Simulation summary

PW91 run on Na₂Si₂Se₅ in Cmcm, orthorhombic, V_Si⁰ defect (site 2 of 2), 36-atom supercell, referenced to the pure elements (remark: doubtful: it includes the strain energy of another functional's geometry) finished: formation energy = 3.5 eV
r2SCAN+SOC run on molybdenum in Im-3m, cubic, (110)-oriented surface, thickness t = 8.9 Å finished: density of states within about 0.2 eV of the Fermi level = 0.867 states/eV per atom
PBE run on In₃P₂As in I-4m2, tetragonal finished: shear modulus (Hill average) = 28.94 GPa, Young's modulus (Hill average) = 73.86 GPa, elastic constant C11 = 99.89 GPa, elastic constant C12 = 23.48 GPa, elastic constant C13 = 42.11 GPa, elastic constant C33 = 80.02 GPa
PBEsol run on CuBiOTe in P4/nmm, tetragonal, (100)-oriented surface, thickness t = 8.0 Å finished: electron affinity = 3.7 eV
r²SCAN run on CaPd₂As₂ in I4/mmm, tetragonal, (100)-oriented surface, thickness t = 6.4 Å finished: mean distance to the nearest neighbour = 2.582 Å, distance between the film's outermost nuclei = 4.710 Å, shortest distance between two atoms = 2.435 Å
PBEsol run on WZ indium(III) arsenide, (10-10)-oriented surface, thickness t = 14.9 Å finished: electron affinity = 4.4 eV [experimental value: InAs (F-43m): electron affinity 4.9 eV (300 K)]
r²SCAN run on sphalerite-type cadmium telluride, (110)-oriented surface, thickness t = 11.7 Å finished: ionization potential = 5.5 eV [experimental value: ionisation energy 5.78 eV ((110) face)]
PBEsol run on ZrNb3 in Cmmm, (100) surface, 11.5 Å film (remark: doubtful) finished: density of states within about 0.2 eV of the Fermi level = 1.175 states/eV per atom
LDA run on GaTeCl, Sn_Ga defect in a sheet, sublattice concentration 1/12 finished: net spin moment of the cell = 1 μB, largest spin moment on one atom = 0.128 μB
PBEsol run on YScAl₂N₄ in R-3m, rhombohedral, (11-20)-oriented surface, thickness t = 7.8 Å finished: mean distance to the nearest neighbour = 2.026 Å, distance between the film's outermost nuclei = 6.826 Å, shortest distance between two atoms = 1.928 Å
LDA run on MoSeTe in P-3m1, sheet, 2 layers finished: cleavage energy = 0.2 J/m²
PBEsol run on Li₄Cd₂SnPd in P4/mmm, tetragonal finished: density of states within about 0.4 eV of the Fermi level = 0.286 states/eV per atom, energy of mixing from Li2CdPd and Li2CdSn in the Fm-3m structure = 19.03 meV/atom
PET-OMAD-S (machine-learned potential) run on Mg2Zn5O7 in R3m, Y substituting for Mg (site 2 of 2), 1 in 6 finished: substitution energy = -0.8 eV
revPBE run on ordered Hf₀.₅Zr₀.₅N in C2/m, monoclinic (remark: doubtful: it includes the strain energy of another functional's geometry) finished: formation energy = -1.6 eV per atom
r2SCAN+D3(BJ) run on antimony(III) phosphate in P2₁/m, monoclinic, nanosheet, thickness 1 layer finished: hole mass (harmonic mean over directions) = 1.346 m_e
PET-MAD-S 1.6 (machine-learned potential) run on CuAl5 in Cmmm, (100) surface, 5.9 Å film finished: surface energy = 1.2 J/m²